With vdW-DF-C09, we obtain for Al3As2P in P3m1 a volume of 22.5 Å³ per atom. With r2SCAN, we obtain for zinc-blende GaSb in F-43m (+1% biaxial strain in the (001) plane) a volume of 29.2 Å³ per atom. Calculations on ScGaN2 in P3m1 (at 10 GPa) with PBEsol yield a volume of 12.1 Å³ per atom. Experimentally, Ag3In (Pm-3m) at ambient pressure has a volume of 17.79 Å³/atom (diffraction). With PBEsol, we obtain for L12 Ag3In (at 2.5 GPa) a volume of 17.3 Å³ per atom.